## D022 VAl3 (I4/mmm), (110) surface
DFT (r2SCAN) results
work function: 4.1 eV

## YAu2Si2 (I4/mmm), (001) surface
DFT (r2SCAN) results
work function: 4.4 eV

## Ir3V(111) surface (Pm-3m)
DFT (r2SCAN) results
work function: 5.4 eV

## body-centered cubic Nb(211) surface
DFT (r2SCAN) results
work function: 3.8 eV
measured: work function 4.45 eV ((211) face)

## HfZn (Pm-3m), (110) surface
DFT (r2SCAN) results
work function: 4.3 eV

## Al3Co2(11-20) surface (P-3m1)
DFT (r2SCAN) results
work function: 4.5 eV

## AlLa3(221) surface (Pm-3m)
DFT (r2SCAN) results
work function: 2.7 eV

## Pb2Y(021) surface (Cmcm)
DFT (r2SCAN) results
work function: 4.1 eV